DFT results

CsRhGe (P4/nmm) by DFT-r2SCAN -> volume per atom 37.3 A^3/atom
TaVO₅ (Pnma) by DFT-r2SCAN -> volume per atom 16.4 A^3/atom; vs experimental value: volume 16.19 Å³/atom (diffraction)
BaThAs2 (P63/mmc) by DFT-r2SCAN -> volume per atom 31.9 A^3/atom
Na2MoO4 (Fd-3m) by r2SCAN+U -> volume per atom 13.3 A^3/atom; vs experimental value: volume 13.50 Å³/atom (298 K, diffraction)
CsLaCu2OI4 (P2/m) by DFT-PBEsol -> volume per atom 31.7 A^3/atom
KTlO₂ (R-3m) by DFT-HSE06 -> volume per atom 15.6 A^3/atom
Ca₇Ag₂₄CuF₄₈ (Cm) by DFT-r2SCAN -> volume per atom 15.7 A^3/atom
Ga₂O₃ (Pnma) by DFT-PBEsol -> volume per atom 10.5 A^3/atom; vs experimental value: Ga2O3 (C2/m): volume 10.44 Å³/atom (273 K, diffraction)